Computed values

When LiAlB2 in R3m, rhombohedral is calculated with r²SCAN, the shear modulus is 64 GPa and the Young's modulus is 154 GPa.
When Cs2MnF5 in Cmc2_1, orthorhombic is calculated with PET-OMat, harmonic (on a structure that the potential relaxed and DFT didn't), the lowest optical phonon at Γ (negative if imaginary) by a learned potential is 35 cm⁻¹, the highest phonon at Γ without the LO shift by a learned potential is 562 cm⁻¹, the lowest phonon among the waves that double the cell (negative if imaginary) by a learned potential is 20 cm⁻¹, the most imaginary phonon (negative, or 0 if there is none) by a learned potential is 0 cm⁻¹, the top of the phonon spectrum by a learned potential is 585 cm⁻¹ and the mean phonon frequency by a learned potential is 200 cm⁻¹.
When Li2AgIn in F-43m is calculated with GGA-PBE, the volume is 18.0 Å³/atom. Experimentally, it has a volume of 17.74 Å³/atom (diffraction).
We ran r²SCAN on LaMnFeP2 in I-4m2 and found that its formation energy is -0.96 eV/atom.